Computed values

Formula & Symmetry & System & Functional & Least direct gap by G0W0 from HSE06 [eV] & Excess of the least direct gap over the band gap by G0W0 from HSE06 [eV] & lab value \\
\hline
Y2CO & R-3m & start: HSE06 & G0W0@HSE06 & 0.76 & 0.23 & - \\
PNO$_{4}$ & P2$_{1}$/c, no. 14 & start: HSE06 & G0W0@HSE06 & 5.92 & 0.00 & - \\
indium monosulfide & I4/mmm, no. 139 & start: HSE06 & G0W0@HSE06 & 1.86 & 1.06 & InS (orthorhombic, Pnnm): smallest direct gap 2.58 eV (single crystal, 10 K, optical absorption) \\